Calculated properties

Q: What does PBE give for trigonal Zr2Nb6C3N5 (space group P3m1) (+3% equibiaxial strain in (0001))?
A: The unit-cell parameter a is 3.165 Å, the unit-cell edge length c is 22.40 Å, the D_calc is 7.230 g cm⁻³, the average nearest-neighbor distance is 2.287 Å, the shortest bond length from Nb to its first coordination sphere is 2.264 Å and the longest Nb–X distance (X = first-shell neighbor) is 2.315 Å.

Q: What does optB88-vdW give for RuIrGeSi (space group P4mm) (-1% biaxial strain in the (001) plane)?
A: The density of states N(E) averaged over approximately E_F ± 0.2 eV is 0.471 states/eV per atom, the mean Fermi speed is 4.990 10⁵ m/s, the strain energy per atom is 2.685 meV per atom and the mean biaxial stress (tension positive) is -3.331 GPa.

Task: estimate the r2SCAN result for tetragonal Sr2CrMoO8 (space group I-4m2) (remark: doubtful).
Answer: hole eff. mass (directional harmonic avg.) 7.636 m0

Q: What does MACE-MPA-0 (machine-learned potential) give for tetragonal KLaInTaO6 (space group P4mm)?
A: The softest optical mode frequency at q = 0 (negative if unstable) is -66.76 cm^-1.

Q: What does PBE give for cubic MgPb3 (space group Pm-3m) (lattice fixed to that of MgIn3) (remark: doubtful)?
A: The mean Fermi speed is 7.797 10⁵ m/s.

Q: What does PBEsol give for NaNbN2 (space group R-3m) (+1% biaxial strain in the (0001) plane)?
A: The electron effective mass m* is 0.64 m0.

Q: What does PBEsol+D3 give for wurtzite gallium(III) arsenide (remark: without LO-TO splitting)?
A: The highest Γ-point phonon frequency is 271 cm^-1.
Experimentally, GaAs (P63mc) has a highest zone-centre phonon of 267 cm⁻¹ (nanostructure, Raman scattering at room temperature).

Q: What does GFN1-xTB (tight binding) give for α-Si3N4 (space group P31c) (-0.75% biaxial strain in the (0001) plane) (remark: doubtful)?
A: The hole eff. mass (directional harmonic avg.) is 2.518 m0.

Q: What does SevenNet-l3i5 (machine-learned potential) give for monoclinic niobia (space group C2/m)?
A: The formation energy per atom is -2.46 eV atom⁻¹.
When Nb2O5 (phase not stated) is measured, the formation enthalpy is -455.2 kcal/mol, or -2.82 eV/atom (298 K, combustion calorimetry).

Task: estimate the r2SCAN result for MoCoSi2 (space group P4/mmm) (remark: doubtful: it includes the strain energy of another functional's geometry).
Answer: formation energy per atom -0.13 eV atom⁻¹

Q: What does HSEsol give for trigonal ScInN2 (space group P3m1) (at 5 GPa)?
A: The computed energy band gap is 2.59 eV.

Q: What does r2SCAN give for cristobalite-type BPO4 (space group I-4) (-1.5% uniaxial strain along [110]) (remark: doubtful)?
A: The hole eff. mass (directional harmonic avg.) is 3.657 m0.